Calculated properties

HSE gives titanium(III) nitride in No. 189 a lowest optical phonon at the zone centre (negative if imaginary) of 177.5 cm⁻¹. PET-OMat-S (machine-learned potential) gives Ca2IrCuC in P4/mmm a formation energy of -0.19 eV per atom. mTASK gives ZnSbO<sub>2</sub>I in No. 11 (remark: doubtful) a hole mass (harmonic mean over directions) of 1.029 m_e. LDA gives ScZrP2 in R-3m a density of states within about 0.2 eV of the Fermi level of 0.395 states/eV per atom and a mean Fermi velocity of 6.099 10⁵ m/s. GGA-PBEsol predicts that ZnPd<sub>3</sub>Ag<sub>2</sub> in No. 123 has a lowest optical phonon at the zone centre (negative if imaginary) of 79.23 cm⁻¹. GGA-PBEsol gives ZnCa<sub>3</sub> in No. 187 a volume of 34.1 Å³ per atom. GGA-PBEsol gives monoclinic tungsten diphosphide (+1.5% [100] uniaxial strain) (remark: without LO-TO splitting) a highest zone-center phonon of 471 cm⁻¹. Experimentally, unstrained WP2 (C2/m) has a highest zone-centre phonon of 508 cm⁻¹ (single crystal, Raman scattering). HSE gives In<sub>2</sub>LaCsBr<sub>6</sub> in No. 146 (remark: without LO-TO splitting) a highest zone-center phonon of 148 cm⁻¹.